Computed values

Stillinger-Weber (force field) run on wurtzite ZnSe [P63mc], +2% biaxial strain in the (11-20) plane finished: mean atomic volume = 23.3 A^3/atom; vs experiment: unstrained ZnSe (P63mc): volume = 22.39 Å³/atom (diffraction)
SevenNet-l3i5 (machine-learned potential) run on tetragonal AlB2P2As [No. 119], under biaxial strain of +1% in the (001) plane finished: mean atomic volume = 14.9 A^3/atom
PET-MAD-S 1.6 (machine-learned potential) run on orthorhombic BiCs4AsSb4 [No. 42] finished: mean atomic volume = 49.0 A^3/atom
SCAN+rVV10 run on monoclinic SnGaInZnN4 [No. 6] finished: mean atomic volume = 13.4 A^3/atom